DFT-r2SCAN run on TiIn3(100) (space group I4/mmm), 8.3 Å thick finished: mean distance to the closest neighbouring atom = 2.980 Å, slab thickness between the outermost nuclei = 6.681 Å, shortest interatomic distance = 2.893 Å
DFT-PBEsol run on MgZn3O4 (space group C2/m) finished: calculated largest eigenvalue gap in the neighborhood of the Fermi level = 1.330 eV, calculated energy of the lowest unoccupied state relative to the highest occupied state = 1.330 eV; vs experimental value: Mg0.25Zn0.75O (alloy, wurtzite, P63mc): band gap 3.8 eV (film, 300 K, optical absorption)
r2SCAN+rVV10 run on NbRh (space group Pmma) finished: average DOS within approximately ±0.4 eV of the Fermi level = 0.845 states/eV per atom
DFT-HSE06 run on Pd9GaSn2 (space group P4/mmm) finished: bulk modulus B = 165 GPa
DFT-r2SCAN run on Si3CGe2 (space group Cm), neutral native Ge interstitial (Ge_i), 36-atom host supercell, chemical potentials taken from the elemental phases finished: defect formation enthalpy ΔH_f = 3.21 eV
DFT-HSE06 run on Sc4Pd2AgIn(10-10) (space group R-3m), 6.8 Å thick finished: average DOS within approximately ±0.2 eV of the Fermi level = 0.505 states/eV per atom
rMS-RPBEl run on WVO4 (space group P-421m) (remark: doubtful: it includes the strain energy of another functional's geometry) finished: E_form = -1.92 eV atom⁻¹
DFT-r2SCAN run on TaPtCuZn(110) (space group F-43m), 17.4 Å thick finished: specific surface energy = 2.04 J/m^2
DFT-PBEsol run on FeRh2Al3(110) (space group P4/mmm), 4.1 Å thick finished: calculated band-gap energy = 0.00 eV
r2SCAN+rVV10 run on HfCrSi (space group Pnma), vanadium-for-Hf substitution, substituted fraction x = 1/8 finished: energy of substitution = 1.11 eV
r2SCAN+rVV10 run on CsNiBr3(11-20) (space group P63/mmc), 14.8 Å thick finished: magnetic moment per atom = 0.40 μ_B/atom
DFT-PBEsol run on ramsdellite TiO2 (space group Pnma), Se substituting for Ti, 1 in 8 finished: energy of substitution = 7.47 eV
DFT-PBEsol run on Ti4BN2 (space group Cmcm), C substituting for N, 1 in 12 finished: energy of substitution = 2.22 eV
DFT-HSE06 run on Mg2Al2S2Se3, neutral Al-on-Mg antisite (Al_Mg) in a sheet, 36-atom host supercell, chemical potentials taken from the elemental phases (remark: doubtful: it includes the strain energy of another functional's geometry) finished: defect formation enthalpy ΔH_f = 2.19 eV
DFT-r2SCAN run on W6IrAl (space group Pm-3), Hg substituting for Al, 1 in 4 finished: average DOS within approximately ±0.4 eV of the Fermi level = 0.726 states/eV per atom
OFR2 run on CsBr3 (space group R-3m), Se-for-Br substitution (Se_Br) (2-fold site), substituted fraction x = 1/24 finished: net spin magnetization integrated over the cell = 1 Bohr magnetons, largest local magnetic moment (spin contribution) = 0.417 Bohr magnetons
DFT-r2SCAN run on Zr3TaWC5 (space group Cm) finished: lattice parameter a = 5.620 Å, length of lattice vector b = 3.245 Å, unit-cell parameter c = 13.32 Å
DFT-r2SCAN run on ZrNiSi (space group P4/nmm) finished: average DOS within approximately ±0.4 eV of the Fermi level = 0.611 states/eV per atom
DFT-HSE06 run on Ge2AlTaO6 (space group R3), 2D sheet, 2L (remark: doubtful) finished: electron affinity (EA) = 2.68 eV
DFT-HSE06 run on Ag2Sn, (100) thin film, approx. thickness 7 Å, Bi instead of the outermost Sn (remark: doubtful) finished: average DOS within approximately ±0.2 eV of the Fermi level = 0.178 states/eV per atom
DFT-HSE06 run on Rb2GeClBr3 (space group Immm) finished: lattice parameter a = 5.260 Å, length of lattice vector b = 5.491 Å, unit-cell parameter c = 17.40 Å, ρ_calc = 3.429 g/cm3, mean distance to the closest neighbouring atom = 2.933 Å, shortest interatomic distance = 2.630 Å
DFT-r2SCAN run on K3NaAu2Sb2 (space group Pm), Cd-for-Au substitution (Cd_Au), substituted fraction x = 1/8 finished: calculated largest eigenvalue gap in the neighborhood of the Fermi level = 0.776 eV, calculated energy of the lowest unoccupied state relative to the highest occupied state = 0.000 eV
DFT-PBEsol run on Hf3Nb3CoSb2 (space group P-62m) finished: volume = 18.7 Å^3/atom
DFT-PBEsol run on Sr2CN2F2(11-20) (space group P-3m1), 4.0 Å thick finished: specific surface energy = 0.49 J/m^2